Computed values

Crystal, Space group, System, experiment, Functional, Remark, Result
LaSi₂TaO₈, #119, "neutral vacancy on the lanthanum sublattice, supercell of 48 atoms", -, vdW-DF-cx, -, total spin moment per cell 2.979 μB; maximum atom-resolved spin moment 0.256 μB
AgCu₃O₂, -, "(0001)-cut slab, film thickness ~12 Å, plane indexed on the ordered lattice, Se replacing the outermost O atoms", -, HSEsol, -, CBM depth below vacuum 3.9 eV
(101̄0)-oriented Cd₆S₃TeSe₂ surface, #157, t_film = 19.5 Å, -, r²SCAN, doubtful: it includes the strain energy of another functional's geometry, surface energy per unit area 0.3 J/m2
In₂AlGaP₂As₂, #42, -, -, PET-MAD-S 1.6+D3(BJ) (machine-learned potential), -, average volume per atom 24 Å^3/atom
TaMo, -, "(100)-cut slab, t ≈ 10 Å, outermost Ta atoms replaced with W", -, GGA-PBE, -, average nearest-neighbor distance ⟨dNN⟩ 2.671 angstrom; distance between the outermost atomic planes 7.709 angstrom; nearest-neighbour separation between a substitutional atom and the host film 2.607 angstrom
(1 1 0)-oriented chalcopyrite Ga₂PAs surface, -, t_film = 9.8 Å, -, r²SCAN, doubtful: it includes the strain energy of another functional's geometry, surface energy per unit area 0.8 J/m2
Ga₃AlO₆, #146, -, "Al0.5Ga1.5O3 (alloy, monoclinic beta, C2/m): band gap = 5.15 eV (film, XPS energy loss onset)", AM05, -, calculated largest energy gap near the Fermi level 3.272 eV; calculated HOMO-LUMO energy gap ΔEHL 3.272 eV
Rb₃AgCr₂O₈, #164, -, -, GGA-PBE, doubtful, mh* (harmonic average over directions) 6.329 m₀